Relaxed structures from a DFT study of Y on Zr's site in HfZrO4 (Cmmm)

They can include metastable forms and reference structures, such as a clean host or a free molecule. Learned potentials proposed many of the starting structures, and made any amorphous part.

A periodic cell (Hf12O48YZr11, charge +1), relaxed in r2SCAN with forces of up to 0.18 eV/Å left:
72
Lattice="6.855 -6.8707 0 -6.855 -6.8707 0 0 0 -9.7154" pbc="T T T"
Hf -3.405 -10.313 -9.706
O 1.37 -10.255 -9.686
Hf 3.46 -10.256 -9.71
Hf -0.055 -6.881 -9.699
O 2.023 -6.863 -9.708
O 1.353 -3.461 -9.709
O -1.315 -3.379 -9.686
Hf 6.615 -7.087 -9.607
O -0.006 -12.487 -8.125
Zr 0.012 -10.367 -8.088
O -3.463 -9.036 -8.112
O 3.447 -8.924 -8.089
O -0.043 -8.23 -8.102
Zr 3.313 -6.843 -8.058
O -0.027 -5.598 -8.076
O 3.426 -4.765 -8.085
O -3.447 -4.649 -8.11
Zr 0.033 -3.52 -8.072
Y -3.378 -6.832 -8.043
O 0.076 -1.369 -8.031
Hf -3.419 -10.29 -6.473
O -1.332 -10.348 -6.474
O 1.336 -10.324 -6.453
Hf 3.433 -10.27 -6.481
Hf -0.006 -6.958 -6.454
O 4.766 -6.849 -6.503
O 1.357 -3.469 -6.453
O -1.333 -3.447 -6.482
Hf -0.001 -13.703 -6.447
O -2.044 -6.873 -6.396
O 2.073 -6.873 -6.415
O -4.828 -6.846 -6.379
Zr -3.452 -6.844 -4.882
O 0.01 -5.575 -4.866
O -3.412 -4.727 -4.856
Zr -0.006 -3.493 -4.859
O -0.04 -1.355 -4.86
O -0.038 -12.457 -4.793
Zr -0.014 -10.348 -4.83
O -3.379 -8.976 -4.847
O 3.466 -8.941 -4.849
O -0.018 -8.233 -4.816
Zr 3.512 -6.836 -4.845
O 3.444 -4.74 -4.829
O -4.784 -6.907 -3.28
Hf 0.033 -6.852 -3.262
O 2.083 -6.856 -3.275
O -2.062 -6.839 -3.265
Hf 0.018 -0.154 -3.279
Hf -3.419 -10.278 -3.226
O 1.362 -10.323 -3.238
Hf 3.456 -10.27 -3.247
O 4.808 -6.811 -3.163
O -1.326 -3.443 -3.236
O 1.351 -3.413 -3.238
O -1.316 -10.383 -3.148
Zr -3.351 -6.814 -1.738
Zr 0.084 -10.193 -1.595
O -3.462 -8.936 -1.582
O 3.409 -8.938 -1.633
O 0.033 -8.187 -1.628
Zr 3.333 -6.841 -1.626
O -0.002 -5.565 -1.617
O -3.347 -4.706 -1.628
O 3.387 -4.745 -1.627
Zr 0.02 -3.479 -1.613
O -0.085 -1.361 -1.602
O 0.466 -12.53 -1.415
O -5.266 -6.328 -0.655
O -2.107 -6.872 -0.121
O -1.312 -10.373 -0.035
O 4.686 -6.821 -0.004

A periodic cell (Hf12O48YZr11, charge +1), relaxed in r2SCAN with forces of up to 0.29 eV/Å left:
72
Lattice="6.855 -6.8707 0 -6.855 -6.8707 0 0 0 -9.7154" pbc="T T T"
Hf 3.407 -10.175 -9.693
O 1.298 -3.546 -9.678
Hf 3.372 -3.493 -9.612
O 0.126 -12.449 -8.188
O -3.478 -4.664 -8.161
Zr -0.018 -10.31 -8.108
O -3.425 -9.049 -8.061
O 3.428 -8.941 -8.05
O -0.001 -8.193 -8.108
Y -3.279 -6.862 -8.104
Zr 3.407 -6.875 -8.072
O -0.021 -5.566 -8.089
O 3.407 -4.769 -8.067
Zr -0.045 -3.462 -8.084
O 0.009 -1.337 -8.098
Hf -3.457 -10.264 -6.499
O -1.36 -10.336 -6.487
O 1.319 -10.312 -6.484
Hf -6.798 -6.861 -6.496
Hf 0.034 -6.871 -6.464
O 2.126 -6.868 -6.456
O 4.813 -6.834 -6.513
Hf -3.46 -3.5 -6.491
O -1.378 -3.464 -6.46
O 1.322 -3.437 -6.472
O -4.771 -6.873 -6.423
O -2.002 -6.88 -6.349
O 0.008 -12.411 -4.859
Zr -0.021 -10.305 -4.865
O 3.436 -8.987 -4.881
O 0.07 -8.21 -4.861
Zr -3.443 -6.882 -4.89
Zr 3.53 -6.939 -4.883
O 3.428 -4.806 -4.903
Zr -0.032 -3.435 -4.854
O -0.01 -1.314 -4.862
O -3.438 -9.019 -4.831
O 0.057 -5.542 -4.849
O -3.443 -4.753 -4.83
Hf 3.398 -3.604 -3.402
Hf 3.405 -10.245 -3.26
O -2.008 -6.921 -3.287
Hf 0.092 -6.885 -3.261
O 2.15 -6.828 -3.27
O -1.401 -10.262 -3.213
O 1.328 -10.308 -3.247
Hf -6.785 -6.862 -3.247
O -4.72 -6.855 -3.22
O 4.815 -6.792 -3.232
O -1.368 -3.462 -3.228
O 1.36 -3.402 -3.237
O 3.425 -8.9 -1.655
Zr -3.228 -6.623 -1.738
O 0.043 -5.55 -1.664
O -0.054 -1.345 -1.666
O 0.075 -12.436 -1.579
Zr -0.005 -10.309 -1.619
O 0.068 -8.199 -1.636
Zr 3.442 -6.819 -1.648
O -3.486 -4.653 -1.592
O 3.421 -4.632 -1.624
Zr 0 -3.457 -1.614
O -3.989 -8.512 -0.976
O -4.687 -7.372 -0.268
O -1.971 -6.786 -0.159
O -1.395 -10.279 -0.026
O 1.327 -10.233 -0.004
Hf 6.763 -6.954 -0.032
Hf 0.048 -6.875 -0.018
O 4.779 -6.861 -0.006
O 2.126 -6.816 -0.016
O -1.371 -3.393 -0.014

A periodic cell (Hf24O96YZr23, charge +1), relaxed in r2SCAN with forces of up to 0.10 eV/Å left:
144
Lattice="-13.71 0 0 -6.855 -6.8707 9.7154 -6.855 6.8707 9.7154" pbc="T T T"
Y -10.252 0.037 1.697
Zr -3.541 0.01 1.654
O -15.817 0.004 3.212
Hf -6.886 -0.041 3.247
Hf -13.714 0.015 3.304
O -4.804 0.003 3.271
O -11.686 0.013 3.38
O -8.917 -0.002 3.357
O -3.416 -2.093 4.839
Zr -6.865 3.38 4.846
O -10.252 -2.123 4.883
O -6.862 -1.354 4.887
O -13.744 -1.331 4.883
Zr -17.115 0.019 4.87
Zr -10.306 0.008 4.901
O -13.757 1.324 4.891
O -6.844 1.304 4.861
O -17.143 2.131 4.872
O -10.282 2.129 4.861
Zr -13.727 3.43 4.868
Hf -17.108 -3.397 6.466
O -15.036 -3.426 6.479
O -12.345 -3.445 6.473
Hf -10.263 -3.448 6.481
O -5.49 -3.448 6.476
O -15.796 0.006 6.488
Hf -13.719 -0.01 6.504
O -11.642 0.001 6.519
O -8.926 0.002 6.513
Hf -6.853 0.011 6.462
O -4.777 0.009 6.473
O -12.372 3.429 6.476
Hf -10.288 3.434 6.472
O -8.203 3.418 6.469
Hf -17.152 3.475 6.481
O -15.072 3.466 6.49
O -5.527 3.461 6.477
O -8.158 -3.551 6.55
O -13.712 -5.552 8.08
O -10.317 -4.77 8.105
O -17.065 -4.709 8.065
Zr -13.682 -3.44 8.096
Zr -6.773 -3.323 8.116
O -17.149 -2.077 8.078
O -10.253 -2.121 8.101
O -13.711 -1.33 8.106
O -6.828 -1.322 8.099
Zr -17.144 0.03 8.098
Zr -10.279 0 8.104
O -13.722 1.325 8.105
O -6.858 1.307 8.108
O -17.146 2.139 8.076
O -10.271 2.119 8.106
Zr -13.713 3.437 8.099
Zr -6.87 3.396 8.098
O -17.204 4.813 8.12
O -10.292 4.769 8.095
O -6.941 5.519 8.103
O -13.716 5.552 8.077
O -6.38 -5.662 8.283
O -18.97 -6.318 9.048
O -9.024 -6.838 9.714
O -8.166 -3.521 9.68
O -19.194 -3.39 9.733
Hf -17.103 -3.392 9.715
O -15.034 -3.423 9.71
O -12.35 -3.449 9.723
Hf -10.266 -3.444 9.714
Hf -20.553 -0.01 9.739
O -18.486 0.012 9.718
O -15.792 0.013 9.711
Hf -13.716 -0.007 9.71
O -11.63 -0.002 9.716
O -8.917 -0.006 9.711
O -19.232 3.419 9.709
Hf -17.139 3.439 9.723
O -15.062 3.445 9.713
O -12.37 3.446 9.721
Hf -10.289 3.441 9.714
O -8.197 3.475 9.745
O -11.689 6.867 9.716
Hf -7.086 6.675 9.825
O -20.56 -5.618 11.318
O -13.766 -5.57 11.34
O -10.299 -4.762 11.337
O -17.165 -4.654 11.321
Zr -20.552 -3.49 11.338
Zr -13.705 -3.447 11.334
O -17.115 -2.072 11.34
O -10.258 -2.118 11.326
O -20.562 -1.356 11.329
O -13.712 -1.329 11.334
Zr -17.136 0.016 11.332
Zr -10.268 -0.001 11.301
O -20.546 1.291 11.343
O -13.716 1.324 11.328
O -17.133 2.109 11.338
O -10.275 2.118 11.329
Zr -13.715 3.432 11.336
O -17.199 4.708 11.323
O -10.302 4.774 11.331
O -13.764 5.546 11.328
Zr -20.541 3.359 11.353
O -20.482 5.506 11.384
O -21.907 -3.466 12.942
O -22.631 -0.001 12.919
O -15.775 0.011 12.949
Hf -13.708 0.01 12.916
O -11.63 0.004 12.915
O -21.904 3.434 12.944
Hf -10.278 3.445 12.948
O -19.228 -3.445 12.966
Hf -17.14 -3.408 12.95
O -15.055 -3.442 12.953
O -12.363 -3.45 12.953
Hf -10.28 -3.433 12.954
Hf -20.545 -0.044 12.966
O -18.467 -0.003 12.975
O -19.213 3.41 12.973
Hf -17.136 3.448 12.953
O -15.051 3.424 12.964
O -12.37 3.425 12.961
O -13.719 -1.353 14.546
Zr -10.29 0.017 14.493
O -17.115 -2.091 14.593
O -10.273 -2.098 14.553
O -20.571 -1.335 14.577
Zr -17.084 0.015 14.567
O -20.566 1.311 14.558
O -13.705 1.28 14.593
O -23.983 2.127 14.563
O -17.115 2.11 14.579
Zr -20.563 3.429 14.578
Zr -13.712 3.395 14.585
Hf -13.685 -0.143 16.12
O -22.636 0.021 16.123
O -11.627 -0.031 16.105
Hf -20.54 0.005 16.178
O -18.482 0.002 16.157
O -15.754 0.058 16.252
Zr -23.91 0.059 17.666
Zr -17.229 0.002 17.798
O -22.701 0.006 19.308
Hf -20.635 0 19.417

A periodic cell (Hf12O48YZr11, charge +1), relaxed in HSE06 with forces of up to 0.24 eV/Å left:
72
Lattice="6.855 -6.8707 0 -6.855 -6.8707 0 0 0 -9.7154" pbc="T T T"
Hf -3.409 -10.313 -9.708
Hf 3.456 -10.256 -9.711
O 1.354 -10.239 -9.687
Hf -0.054 -6.875 -9.7
O 2.034 -6.862 -9.707
O 1.339 -3.462 -9.709
O -1.307 -3.385 -9.687
Hf 6.608 -7.076 -9.606
O -0.006 -12.478 -8.112
Zr 0.011 -10.363 -8.085
O -3.462 -9.037 -8.113
O 3.443 -8.915 -8.091
O -0.053 -8.233 -8.103
Y -3.384 -6.834 -8.056
Zr 3.315 -6.843 -8.056
O -0.035 -5.587 -8.08
O 3.419 -4.775 -8.088
O -3.45 -4.649 -8.111
Zr 0.031 -3.515 -8.075
O 0.079 -1.371 -8.041
Hf -3.419 -10.295 -6.476
O -1.32 -10.348 -6.469
O 1.324 -10.321 -6.453
Hf 3.434 -10.267 -6.482
Hf -0.01 -6.954 -6.457
O 4.754 -6.853 -6.495
O 1.342 -3.475 -6.455
O -1.319 -3.447 -6.478
Hf 0 -13.705 -6.441
O -2.055 -6.874 -6.393
O 2.084 -6.872 -6.424
O -4.82 -6.849 -6.377
O -3.386 -8.974 -4.851
Zr -3.452 -6.847 -4.891
O 0.014 -5.569 -4.864
O -3.414 -4.733 -4.859
Zr -0.002 -3.492 -4.857
O -0.032 -12.453 -4.789
Zr -0.01 -10.35 -4.827
O 3.465 -8.934 -4.848
O -0.008 -8.239 -4.819
Zr 3.506 -6.837 -4.845
O 3.446 -4.75 -4.831
O -0.035 -1.36 -4.85
O -4.764 -6.909 -3.286
Hf 0.035 -6.851 -3.264
O 2.095 -6.859 -3.268
O -2.073 -6.845 -3.264
Hf 0.024 -0.155 -3.269
Hf -3.418 -10.279 -3.227
O 1.35 -10.325 -3.228
Hf 3.458 -10.271 -3.248
O 4.799 -6.813 -3.165
O -1.312 -3.446 -3.238
O 1.339 -3.418 -3.235
O -1.302 -10.375 -3.15
Zr -3.344 -6.812 -1.749
Zr 0.083 -10.183 -1.593
O -3.466 -8.928 -1.586
O 3.407 -8.93 -1.633
O 0.029 -8.196 -1.629
Zr 3.335 -6.842 -1.628
O 0.001 -5.559 -1.621
O 3.387 -4.754 -1.627
O -3.342 -4.713 -1.633
Zr 0.018 -3.48 -1.611
O -0.083 -1.37 -1.595
O 0.492 -12.543 -1.4
O -5.27 -6.316 -0.645
O -2.121 -6.869 -0.133
O -1.299 -10.376 -0.034
O 4.676 -6.824 -0.003

A periodic cell (Hf12O48YZr11, charge +1), relaxed in DD-RSH-CAM with forces of up to 0.11 eV/Å left:
72
Lattice="6.855 -6.8707 0 -6.855 -6.8707 0 0 0 -9.7154" pbc="T T T"
Hf -3.413 -10.317 -9.708
Hf 3.455 -10.26 -9.709
O 1.349 -10.244 -9.689
Hf -0.043 -6.865 -9.699
O 2.042 -6.862 -9.706
O 1.33 -3.461 -9.706
O -1.304 -3.398 -9.687
Hf 6.614 -7.067 -9.608
O -0.014 -12.474 -8.108
Zr 0.005 -10.356 -8.089
O -3.451 -9.042 -8.111
O 3.44 -8.924 -8.089
O -0.055 -8.222 -8.101
Zr 3.323 -6.849 -8.057
O -0.039 -5.586 -8.077
O 3.421 -4.777 -8.088
O -3.447 -4.656 -8.109
Zr 0.025 -3.511 -8.068
Y -3.34 -6.84 -8.032
O 0.065 -1.37 -8.043
Hf -3.418 -10.3 -6.473
O -1.315 -10.342 -6.468
O 1.316 -10.319 -6.46
Hf 3.43 -10.274 -6.48
Hf 0 -6.95 -6.45
O 4.752 -6.856 -6.49
O 1.34 -3.474 -6.459
O -1.32 -3.446 -6.474
Hf 0.005 -13.705 -6.443
O -4.81 -6.854 -6.384
O -2.046 -6.875 -6.371
O 2.094 -6.871 -6.429
O -3.397 -8.979 -4.852
Zr -3.46 -6.852 -4.886
O 0.022 -5.565 -4.86
O -3.426 -4.735 -4.858
Zr 0 -3.49 -4.86
O -0.027 -12.451 -4.795
Zr -0.008 -10.345 -4.828
O 3.458 -8.939 -4.85
O 0.003 -8.233 -4.819
Zr 3.504 -6.842 -4.846
O 3.447 -4.752 -4.828
O -0.025 -1.359 -4.85
O -4.763 -6.912 -3.285
O 2.099 -6.858 -3.264
O -2.081 -6.844 -3.259
Hf 0.034 -6.846 -3.266
Hf 0.021 -0.153 -3.273
O -1.299 -10.36 -3.158
Hf -3.421 -10.278 -3.226
O 1.342 -10.318 -3.226
Hf 3.455 -10.275 -3.249
O 4.79 -6.823 -3.171
O -1.311 -3.446 -3.242
O 1.334 -3.42 -3.234
Zr -3.344 -6.813 -1.748
Zr 0.078 -10.166 -1.593
O -3.465 -8.935 -1.584
O 3.406 -8.937 -1.632
O 0.029 -8.185 -1.626
Zr 3.336 -6.848 -1.63
O 0.004 -5.557 -1.621
O 3.395 -4.755 -1.628
O -3.35 -4.714 -1.634
Zr 0.013 -3.475 -1.614
O -0.088 -1.369 -1.599
O 0.49 -12.553 -1.414
O -5.288 -6.31 -0.676
O -2.122 -6.865 -0.132
O -1.298 -10.369 -0.034
O 4.671 -6.833 -0.005
